Q: What does LAK give for RhCu5 (Amm2) (remark: doubtful: it includes the strain energy of another functional's geometry)?
A: The formation enthalpy is 0.0 eV/atom.

Task: estimate the PET-MAD-S 1.6 (machine-learned potential) result for PdSiSe (Pca21).
Answer: formation enthalpy -0.4 eV/atom

Q: What does RPA@r2SCAN give for GaS2 (P-1)?
A: The formation enthalpy is -0.7 eV/atom.

Task: estimate the DFT-PBEsol result for CdPb3S2SeTe (I4mm) (in the MgPb3S2SeTe lattice).
Answer: calculated band gap 0.0 eV

Task: estimate the DFT (LDA) result for CsBiSe2 (R3m).
Answer: second-order elastic constant C33 73.16 GPa, second-order elastic constant C44 23.77 GPa, ν_VRH 0.281, aggregate compressional wave velocity VP 3.196 km/s, polycrystalline shear wave velocity 1.763 km/s and Debye temperature (elastic) 183.7 K

Q: What does MACE-MPA-0 (machine-learned potential) give for MnPd3Zn4 (P4/mmm)?
A: The softest optical mode frequency at q = 0 (negative if unstable) is 73.24 cm^-1.

Q: What does hybrid DFT (HSE06) give for Pd2CuSn (P4/mmm) (at 6 GPa)?
A: The electronic density of states near the Fermi level (within about 0.2 eV) is 0.309 states/eV per atom and the Fermi-surface average of vF is 8.828 10⁵ m/s.

Q: What does PET-OMat-S (machine-learned potential) give for BaYFeNiO5 (P4mm)?
A: The incompressibility is 129 GPa.

Q: What does DFT-PBEsol give for HfPdGa (P-62m)?
A: The V/N is 17 Å³/atom.
As measured, HfPdGa (P-62c) has a volume of 16.99 Å³/atom (293 K, diffraction).

Task: estimate the DFT (LDA) result for AgLi2IrH6 (P-3m1).
Answer: V/N 10 Å³/atom

Task: estimate the vdW-DF-cx result for Tl2PdF3Br (Amm2) (+4.5% shear strain between [001] and [100]) (remark: doubtful).
Answer: directional harmonic mean hole mass ⟨1/mh*⟩⁻¹ 2.299 m_0

Q: What does DFT (LDA) give for C10Br8N2 (P21/c)?
A: The V/N is 19 Å³/atom.